Calculated properties

formula, space group, system, method, remark, result, lab value
tantalum niobium selenide Ta2NbSe4, Pm, -, optPBE-vdW, -, density of states N(E) averaged over approximately E_F ± 0.4 eV 0.428 states/eV per atom, -
silver tin thallium sulfide AgSnTlS3, Cmcm, ε_biax = -1.6% in the (001) plane, GGA-PBEsol, doubtful, absorption index k at 589 nm 1.794, -
Cr4ZrSe8, P-3m1, spins ferromagnetic, HSE, -, calculated band-gap energy 0.00 eV, -
Sn2Cd2S3Se, Pmm2, -, GGA-PBEsol, -, electron band mass 0.46 m_e, -
molybdenum phosphide MoP2, Cmc2_1, -, vdW-DF-cx, -, density of states N(E) averaged over approximately E_F ± 0.2 eV 0.169 states/eV per atom, -
TiSn2Te6, R-3, -, r²SCAN+rVV10, doubtful: it includes the strain energy of another functional's geometry, E_f -0.34 eV/atom, -
karrooite (MgTi2O5), -, -, GGA-PBEsol, -, volume 11.3 A^3/atom, volume = 11.37 Å³/atom (diffraction)
strontium chromium niobium oxide Sr2CrNbO6, C2/m, "collinear AFM, moments changing sign from one (110) plane to the next", r²SCAN, -, net magnetization 0.00 Bohr magnetons per atom, -